Within DFT (PBEsol), BeCN2 (I-4m2) (remark: without LO-TO splitting) is found to have a top zone-centre optical mode of 2165 cm-1.

Within DFT-LDA, Cs2TlInCl4 (P2/m) (remark: without LO-TO splitting) is found to have a top zone-centre optical mode of 156 cm-1.

Within PET-MAD-S 1.6 (machine-learned potential), BaCu2SiS4 (I-42m) (remark: without LO-TO splitting) is found to have a top zone-centre optical mode of 502 cm-1.

Within DFT (PBEsol), CaAuCu (Imm2) (remark: without LO-TO splitting) is found to have a top zone-centre optical mode of 208 cm-1.

RbTlO2 (R3m) was studied in DFT (PBEsol) (remark: without LO-TO splitting), where its top zone-centre optical mode equals 412 cm-1.

Within DFT (PBEsol), TaW3Mo2 (Cmm2) (remark: without LO-TO splitting) is found to have a top zone-centre optical mode of 252 cm-1.

Within r²SCAN+D3(BJ), VSn2S3Se3 (R3) (-1.2% equibiaxial strain in (0001)) (remark: without LO-TO splitting) is found to have a top zone-centre optical mode of 359 cm-1.

NiWO4 (P2/c) (-1% biaxial strain in the (001) plane) was studied in DFT (r2SCAN) (remark: not the ground state; without LO-TO splitting), where its top zone-centre optical mode equals 883 cm-1. Experimentally, unstrained NiWO4 (wolframite, monoclinic, P2/c) has a highest zone-centre phonon of 891 cm⁻¹ (powder, Raman).

TiRh2Ga (I4/mmm) was studied in hybrid DFT (HSE06) (remark: without LO-TO splitting), where its top zone-centre optical mode equals 259 cm-1.

Within MACE-MPA-0 (machine-learned potential), Zr3Sc3Ru2Rh4 (I4/mmm) (remark: without LO-TO splitting) is found to have a top zone-centre optical mode of 256 cm-1.

Within hybrid DFT (HSE06), Hf3GeO8 (I-42m) (remark: without LO-TO splitting) is found to have a top zone-centre optical mode of 781 cm-1.

Within DFT (PBEsol), SrCa3Ag6In2 (R3m) (remark: without LO-TO splitting) is found to have a top zone-centre optical mode of 183 cm-1.

Al2B3N5 (Imm2) (+2% equibiaxial strain in (001)) was studied in DFT (PBEsol) (remark: without LO-TO splitting), where its top zone-centre optical mode equals 1026 cm-1.

Ba3Ta2O8 (R-3m) was studied in DFT (r2SCAN) (remark: without LO-TO splitting), where its top zone-centre optical mode equals 879 cm-1.

Within DFT (PBEsol), RuAl2 (Fddd) (at 8 GPa) (remark: without LO-TO splitting) is found to have a top zone-centre optical mode of 497 cm-1.

ordered Zn0.5Hg0.5S (Pmn21) was studied in hybrid DFT (HSE06) (remark: without LO-TO splitting), where its top zone-centre optical mode equals 328 cm-1.

Sc2O2S (P-3m1) (uniaxial strain ∥ [0001]: -4.5%) was studied in DFT (PBEsol) (remark: without LO-TO splitting), where its top zone-centre optical mode equals 525 cm-1.

Within r²SCAN+D3(BJ), ordered BiSbS1.5Te1.5 (R-3m) (under +6.75% shear between [1-100] and [0001]) (remark: without LO-TO splitting) is found to have a top zone-centre optical mode of 249 cm-1.

Within DFT-LDA, InTe (P-3m1) (remark: without LO-TO splitting) is found to have a top zone-centre optical mode of 203 cm-1.

Within DFT-LDA, alpha′-CoFe (remark: without LO-TO splitting) is found to have a top zone-centre optical mode of 250 cm-1.

Within DFT (PBEsol), SrZnO2 (R-3m) (at 6 GPa) (remark: without LO-TO splitting) is found to have a top zone-centre optical mode of 799 cm-1.

L10 AuCu (-2.4% [001] uniaxial strain, lateral dimensions fixed) was studied in EAM (force field) (remark: without LO-TO splitting), where its top zone-centre optical mode equals 207 cm-1.

SrBiPO6 (P312) was studied in DFT (PBEsol) (remark: without LO-TO splitting), where its top zone-centre optical mode equals 698 cm-1.

BaIrRhO6 (P312) (+1% uniaxial strain along [0001], other dimensions held) was studied in DFT (PBEsol) (remark: without LO-TO splitting), where its top zone-centre optical mode equals 676 cm-1.